Computed values

cubic iridium diselenide (space group No. 205) was studied in LDA, where its computed energy gap equals 0.0 eV. In the lab, IrSe2 (Pnma) shows a band gap of 1.0 eV (powder, 300 K, optical absorption).

Within PBEsol, Y3Th (space group Pm-3m) is found to have a computed energy gap of 0.0 eV.

Within rSCAN, a (001) film of NbC (about 11 Å thick) is found to have a computed energy gap of 0.0 eV.

rhombohedral magnesium titanate (space group No. 155) was studied in HSE06, where its computed energy gap equals 4.3 eV. Experimentally, MgTiO3 (R-3) has a band gap of 3.7 eV (298 K).

Within HSE06@PBE, the (010) surface of Al6P2As3Sb (space group Cm) (6.1 Å film) is found to have a computed energy gap of 1.6 eV.

The (110) surface of rock-salt KCl (space group Fm-3m) (13.3 Å film) was studied in r2SCAN, where its computed energy gap equals 5.1 eV. Experiment gives bulk KCl (Fm-3m) a band gap of 8.4 eV (direct).

an alpha-strontium disilicide(001) slab (8.1 Å thick film) was studied in HSE06, where its computed energy gap equals 0.0 eV. Experimentally, bulk SrSi2 (SrSi2 type, P4332) has a band gap of 0.04 eV (thermal gap from carrier density at 180-300 K, Hall carrier density).

Within B3LYP, trigonal gadolinium scandate (space group No. 164) is found to have a computed energy gap of 5.5 eV.

The (010) surface of Ta3CN2 (space group Amm2) (18.5 Å film) was studied in LDA, where its computed energy gap equals 0.0 eV.

Within revTPSS, Li4Mg8GaAg3 (space group Pm-3m) is found to have a computed energy gap of 0.0 eV.

Within revPBE, Ga2AsN (space group P-4m2) is found to have a computed energy gap of 0.0 eV.

In2GaN3 (space group Cmc21) was studied in HSE06@PBE, where its computed energy gap equals 1.1 eV.

Within LAK, a two-dimensional structure of orthorhombic germanium selenide (layer count 1) is found to have a computed energy gap of 1.4 eV. In the lab, GeSe (Pnma) shows a band gap of 1.26 eV (nanostructure, 4 layers, diffuse reflectance).

Within HSE06@PBE, a sheet of Al2SeS (space group P3m1) (1 layer) is found to have a computed energy gap of 2.9 eV.

A two-dimensional structure of hexagonal Ge3 O9 Sb2 (space group No. 176) (layer count 1) was studied in r2SCAN+D3(BJ), where its computed energy gap equals 4.7 eV.

a rock-salt scandium nitride(001) slab (space group No. 225) (9.0 Å thick film) was studied in HSE06, where its computed energy gap equals 1.1 eV. Measurements on bulk ScN (Fm-3m) find a band gap of 0.9 eV.

a chalcopyrite CuTlSe₂(110) slab (4.1 Å thick film) was studied in HSEsol, where its computed energy gap equals 0.9 eV.

A two-dimensional structure of monoclinic Bi1 Sb1 Se1 Te2 (space group No. 12) (2-layer) was studied in HSE06, where its computed energy gap equals 0.7 eV.

a hexagonal Ag3 Au1(0001) slab (space group No. 194) (11.8 Å thick film) was studied in PBEsol, where its computed energy gap equals 0.0 eV.

trigonal Al3 Ga2 In1 P6 (space group No. 157) was studied in WC, where its computed energy gap equals 1.5 eV.

B4Sb3P (space group P-43m) was studied in B3LYP, where its computed energy gap equals 2.1 eV.

cubic Cd1 S4 Zn3 (space group No. 215) was studied in WC, where its computed energy gap equals 1.8 eV. Experimentally, Cd0.25Zn0.75S (alloy, P63mc) has a band gap of 3.2 eV (film, optical absorption).

ZnSiN2 (space group R3m) was studied in r2SCAN, where its computed energy gap equals 1.0 eV.

A sheet of BiSb3Se2Te4 was studied in HSE06, where its computed energy gap equals 1.0 eV.